Simulation summary

According to PBE, ordered Mg₀.₅Zn₀.₅Te₀.₆₂₅Se₀.₃₇₅ in Pm has a m_e* of 0.13 mₑ.
According to PBE, the (001) surface of Ag in Fm-3m (8.1 Å film) has a calculated VBM–CBM gap of 0.00 eV. Measurements on bulk Ag (Fm-3m) find a band gap of 0 eV (a metal, no gap).
At the SCAN level, low cristobalite (silicon dioxide) (remark: doubtful: it includes the strain energy of another functional's geometry) shows an E_form of -3.06 eV atom⁻¹. Experimentally, SiO2 (P41212) has a formation enthalpy of -909.5 kJ/mol (α-cristobalite, 298 K).
According to revPBE+D3, ordered Mg₀.₅Cd₀.₅I₂ in P2₁/m has an E_form of -1.14 eV atom⁻¹.
According to PET-MAD-S 1.6 (machine-learned potential), FeSi-type ruthenium monosilicide (001) (slab thickness = 9.5 Å) has a surface energy σ of 2.33 J/m2.
At the PBE level, Cd₅MgO₆ in P3m1 (remark: doubtful: the gap is so narrow that the bands may be crossed or inverted) shows a calculated VBM–CBM gap of 0.05 eV.
At the r2SCAN level, Na2AuSn in F-43m shows a DOS near E_F (about ±0.4 eV) of 0.332 states/eV per atom.
At the PBEsol level, tetragonal hafnium dioxide (100) (slab thickness = 3.6 Å) shows an electron affinity of 2.25 eV. Measurements on HfO2 (phase not stated) find an electron affinity of 2.5 eV.